crystal & space group & case & method & remark & result & measured \\
\hline
ordered Ge$_{0.2}$Si$_{0.8}$O$_{2}$ & F222, orthorhombic & neutral silicon vacancy defect, 30-atom supercell & r²SCAN & - & theoretical largest energy gap near the Fermi level 4.002 eV; theoretical energy of the lowest unoccupied state relative to the highest occupied state 4.002 eV & - \\
wurtzite-kesterite Cu$_{2}$ZnSiS$_{4}$ & - & bismuth-for-silicon substitution, 1 in every 4 substituted & r²SCAN & - & theoretical largest energy gap near the Fermi level 1.799 eV; theoretical energy of the lowest unoccupied state relative to the highest occupied state 0.084 eV & undoped Cu2ZnSiS4 (orthorhombic, wurtzite-derived, Pmn21): band gap 3.04 eV \\
ordered Mg$_{0.875}$Zn$_{0.125}$O & P4/mmm, tetragonal & neutral oxygen vacancy defect (site 1 of 4), 32-atom supercell & r²SCAN & - & theoretical largest energy gap near the Fermi level 2.581 eV; theoretical energy of the lowest unoccupied state relative to the highest occupied state 2.581 eV & - \\
In2Al4P5As & P3m1 & Sn substituting for In (site 1 of 2), 25% Sn & HSE & doubtful: the moment doesn't fit the electron count, so bands are partly filled on this k-mesh & theoretical largest energy gap near the Fermi level 0.669 eV; theoretical energy of the lowest unoccupied state relative to the highest occupied state 0.000 eV; cell spin magnetic moment 0.556 Bohr magnetons; largest atomic spin magnetic moment 0.104 Bohr magnetons & - \\
WMnAl2O8 & Cmmm & substitutional Ga impurity at the Al site, 1 of 4 replaced & HSE & - & theoretical largest energy gap near the Fermi level 1.934 eV; theoretical energy of the lowest unoccupied state relative to the highest occupied state 1.934 eV; cell spin magnetic moment 6 Bohr magnetons; largest atomic spin magnetic moment 2.919 Bohr magnetons & - \\
PtSi3P2 & P1 & B substituting for Si (site 1 of 6), 5.56% B & HSE & - & theoretical largest energy gap near the Fermi level 0.885 eV; theoretical energy of the lowest unoccupied state relative to the highest occupied state 0.000 eV & - \\
ordered Cs$_{1.5}$K$_{0.5}$AgSb & Pm, monoclinic & - & GGA-PBEsol & - & theoretical largest energy gap near the Fermi level 1.083 eV; theoretical energy of the lowest unoccupied state relative to the highest occupied state 1.083 eV & - \\
Ta2O5 & Pmmn & Sn substituting for Ta, 25% Sn & GGA-PBEsol & - & theoretical largest energy gap near the Fermi level 2.214 eV; theoretical energy of the lowest unoccupied state relative to the highest occupied state 0.000 eV & undoped Ta2O5 (phase not stated): band gap 4.0 eV \\
zinc-blende AlSb & - & tantalum-for-aluminum substitution, 1 in every 27 substituted & r2SCAN+D3(BJ)-ATM & - & theoretical largest energy gap near the Fermi level 0.718 eV; theoretical energy of the lowest unoccupied state relative to the highest occupied state 0.718 eV & undoped AlSb (zincblende, F-43m): band gap 1.65 eV \\
ordered SnS$_{0.75}$Se$_{1.25}$ & P3m1, trigonal & iodine-for-selenium substitution (site 2 of 5), 1 in every 15 substituted & HSE06+D3(BJ) & doubtful & theoretical largest energy gap near the Fermi level 1.208 eV & - \\
Cs2PdCl4 & P4/mmm & Rb substituting for Cs, 25% Rb & HSE & - & theoretical largest energy gap near the Fermi level 3.401 eV; theoretical energy of the lowest unoccupied state relative to the highest occupied state 3.401 eV & - \\
RbHg$_{2}$InTe$_{4}$ & I222, orthorhombic & - & DD-r2SCANH & - & theoretical largest energy gap near the Fermi level 2.256 eV; theoretical energy of the lowest unoccupied state relative to the highest occupied state 2.256 eV & - \\
Zn3WN4 & Pmn21 & P substituting for N (site 3 of 3), 6.25% P & WC & - & theoretical largest energy gap near the Fermi level 2.103 eV; theoretical energy of the lowest unoccupied state relative to the highest occupied state 2.103 eV & undoped Zn3WN4 (Pmn21): band gap 4.0 eV (powder, diffuse reflectance) \\
SiN$_{2}$ & Pa$\bar{3}$, cubic & - & AM05 & - & theoretical largest energy gap near the Fermi level 5.134 eV; theoretical energy of the lowest unoccupied state relative to the highest occupied state 5.134 eV & - \\
Y$_{2}$CI$_{2}$ & R$\bar{3}$m, rhombohedral & neutral carbon-on-iodine antisite defect, 35-atom supercell & TASK & - & theoretical largest energy gap near the Fermi level 0.721 eV; theoretical energy of the lowest unoccupied state relative to the highest occupied state 0.000 eV & - \\
Mg$_{2}$ZnTe$_{3}$ & Cc, monoclinic & iodine-for-tellurium substitution (site 2 of 3), x_I = 4.17% & HSE & - & theoretical largest energy gap near the Fermi level 2.713 eV; theoretical energy of the lowest unoccupied state relative to the highest occupied state 0.000 eV & - \\